Computed values

hybrid DFT (HSE06) predicts that Al4N3P (Cmc2_1, #36) has a calculated widest gap near the Fermi level of 2.805 eV and a calculated gap between filled and empty levels of 2.805 eV.

evGW@r²SCAN gives YTiNO2 (I212121) a calculated widest gap near the Fermi level of 2.548 eV and a calculated gap between filled and empty levels of 2.548 eV.

hybrid DFT (HSE06) predicts that chalcopyrite ZnSiSb2 has a calculated widest gap near the Fermi level of 1.220 eV and a calculated gap between filled and empty levels of 1.220 eV.

optB86b-vdW predicts that the neutral magnesium vacancy (V_Mg) in MgPb2S2Se (I4/mmm, #139) (30-atom cell) has a calculated widest gap near the Fermi level of 0.926 eV and a calculated gap between filled and empty levels of 0.000 eV.

hybrid DFT (HSE06) predicts that Sr3V2O8 (R-3m) has a calculated widest gap near the Fermi level of 5.404 eV and a calculated gap between filled and empty levels of 5.404 eV. In the lab, it shows a band gap of 3.45 eV (powder, 295 K, UV-visible diffuse reflectance).

HSE12s predicts that neutral lithium in an interstitial position (Li_i) in RbMgBO3 (P2_13, #198) (24-atom cell) has a calculated widest gap near the Fermi level of 4.761 eV, a calculated gap between filled and empty levels of 0.906 eV, a net spin moment of the cell of 1 μB and a largest spin moment on one atom of 0.093 μB.

DD-PBE0 gives ordered InP0.6As0.4 (C2, #5) a calculated widest gap near the Fermi level of 0.730 eV and a calculated gap between filled and empty levels of 0.730 eV. When InP0.6As0.4 (alloy, F-43m) is measured, the band gap is 0.93 eV (film, 4 K, photoluminescence).

DFT (LDA) predicts that ScRhZn4 (F-43m, #216) has a calculated widest gap near the Fermi level of 0.520 eV and a calculated gap between filled and empty levels of 0.520 eV.

HISS predicts that CuInTe2 (I-42d, #122) has a calculated widest gap near the Fermi level of 1.332 eV and a calculated gap between filled and empty levels of 1.332 eV. Experiment gives CuInTe2 (I-42d) a band gap of 0.95 eV (chalcopyrite, 298 K).

DFT (r2SCAN) predicts that the neutral selenium vacancy (V_Se) in YInSe3 (R-3, #148) (30-atom cell) has a calculated widest gap near the Fermi level of 1.332 eV and a calculated gap between filled and empty levels of 1.332 eV.

M06-HF gives a rubidium dopant on a cesium site (Rb_Cs) (next to 1 Cl and 5 I) in ordered CsCl0.25I0.75 (Cmmm, #65) (1 in 16) a calculated widest gap near the Fermi level of 9.157 eV and a calculated gap between filled and empty levels of 9.157 eV.

rVV10 predicts that a bismuth dopant on a titanium site (Bi_Ti) in TiS3 (P2_1/m, #11) (1 in 8) has a calculated widest gap near the Fermi level of 0.387 eV and a calculated gap between filled and empty levels of 0.000 eV. In the lab, undoped TiS3 (P21/m) shows a band gap of 1.3 eV.

revPBE0 predicts that a selenium dopant on a sulfur site (Se_S) (5-fold site) in MnSbS2Cl (Pnma, #62) (1 in 16) (remark: not the ground state) has a calculated widest gap near the Fermi level of 2.847 eV, a calculated gap between filled and empty levels of 2.847 eV, a net spin moment of the cell of 40 μB and a largest spin moment on one atom of 4.595 μB.

hybrid DFT (HSE06) gives a sulfur dopant on a phosphorus site (S_P) in B2NP (Pmc2_1, #26) (1 in 16) a calculated widest gap near the Fermi level of 1.754 eV and a calculated gap between filled and empty levels of 0.000 eV.

DFT-PBEsol gives neutral lead on the calcium site (Pb_Ca) in a sheet of Ca2PbBr6 (27-atom cell) a calculated widest gap near the Fermi level of 3.409 eV and a calculated gap between filled and empty levels of 3.409 eV.

hybrid DFT (HSE06) predicts that a niobium dopant on a tin site (Nb_Sn) in BeSnPAs (I2_12_12_1, #24) (1 in 8) has a calculated widest gap near the Fermi level of 0.718 eV, a calculated gap between filled and empty levels of 0.718 eV, a net spin moment of the cell of 1 μB and a largest spin moment on one atom of 0.644 μB.

HSE06+SOC gives ordered Cs0.75Rb0.25Br (I4/mmm, #139) a calculated widest gap near the Fermi level of 5.258 eV and a calculated gap between filled and empty levels of 5.258 eV.

hybrid DFT (HSE06) gives the neutral tellurium vacancy (V_Te) in HgZn2Se2Te (P3m1, #156) (24-atom cell) a calculated widest gap near the Fermi level of 1.628 eV and a calculated gap between filled and empty levels of 1.628 eV.

hybrid DFT (HSE06) predicts that a lead dopant on an yttrium site (Pb_Y) in YScAl2N4 (R3m, #160) (1 in 4) (remark: doubtful: a hybrid seldom loses a moment, so this one has probably kept a false state from its start) has a calculated widest gap near the Fermi level of 0.821 eV, a calculated gap between filled and empty levels of 0.000 eV, a net spin moment of the cell of 0.000 μB and a largest spin moment on one atom of 0.000 μB.

DFT (r2SCAN) gives the neutral selenium vacancy (V_Se) in LiZn2GaSe4 (I-42m, #121) (40-atom cell) a calculated widest gap near the Fermi level of 2.302 eV and a calculated gap between filled and empty levels of 2.302 eV.

DFT (LDA) predicts that Nb substituting for Ge in alpha-cristobalite GeO2 (P41212) (1 in 8) has a calculated widest gap near the Fermi level of 3.471 eV and a calculated gap between filled and empty levels of 0.000 eV. When undoped GeO2 (rutile, P42/mnm) is measured, the band gap is 4.6 eV (single crystal, spectroscopic ellipsometry).

hybrid DFT (HSE06) predicts that In3Ga6As8Te (R3m, #160) (far pair) has a calculated widest gap near the Fermi level of 0.601 eV and a calculated gap between filled and empty levels of 0.000 eV.

DFT (r2SCAN) gives Na2TlFeO4 (P2/m, #10) a calculated widest gap near the Fermi level of 1.190 eV and a calculated gap between filled and empty levels of 1.190 eV.

HSE06+D3(BJ) predicts that neutral sulfur on the tellurium site (S_Te) (site 2 of 3) in ordered GaTe0.375Se0.5S0.125 (Pm, #6) (32-atom cell) has a calculated widest gap near the Fermi level of 1.469 eV and a calculated gap between filled and empty levels of 1.469 eV.

TASK gives a bismuth dopant on a tin site (Bi_Sn) (site 1 of 2) in ordered Sn0.75Si0.25O2 (Immm, #71) (1 in 9) a calculated widest gap near the Fermi level of 1.554 eV and a calculated gap between filled and empty levels of 0.000 eV.

hybrid DFT (HSE06) gives a phosphorus dopant on a selenium site (P_Se) (site 1 of 2) in ordered ZnSe0.5Te0.5 (P1, #1) (1 in 8) a calculated widest gap near the Fermi level of 1.983 eV and a calculated gap between filled and empty levels of 0.000 eV. In experiments on undoped ZnSe0.5Te0.5 (alloy, F-43m), the band gap is 2.12 eV.

mBJ predicts that Li2MnF5 (C2/c, #15) (remark: doubtful) has a calculated widest gap near the Fermi level of 3.376 eV.

DD-PBE0 predicts that the neutral sodium vacancy (V_Na) in NaAgF4 (I4/mcm, #140) (24-atom cell) (remark: doubtful: the moment doesn't fit the electron count, so bands are partly filled on this k-mesh) has a calculated widest gap near the Fermi level of 3.534 eV, a calculated gap between filled and empty levels of 0.000 eV, a net spin moment of the cell of 0.750 μB and a largest spin moment on one atom of 0.099 μB.

hybrid DFT (HSE06) gives a germanium dopant on a tin site (Ge_Sn) in BeAg2SnS4 (I-4, #82) (1 in 4) a calculated widest gap near the Fermi level of 2.234 eV and a calculated gap between filled and empty levels of 2.234 eV.

DFT (LDA) gives ordered K0.2Na0.8I (Immm, #71) a calculated widest gap near the Fermi level of 3.298 eV and a calculated gap between filled and empty levels of 3.298 eV.

hybrid DFT (HSE06) predicts that a selenium dopant on an arsenic site (Se_As) (4-fold site) in Ba3PAs (Cmmm, #65) (1 in 6) has a calculated widest gap near the Fermi level of 0.215 eV and a calculated gap between filled and empty levels of 0.000 eV.

r²SCAN+D3(BJ)-ATM gives a silver dopant on a copper site (Ag_Cu) in Cu2SiS3 (Cmc2_1, #36) (1 in 12) a calculated widest gap near the Fermi level of 1.639 eV and a calculated gap between filled and empty levels of 1.639 eV. When undoped Cu2SiS3 (Cc) is measured, the band gap is 2.56 eV (powder).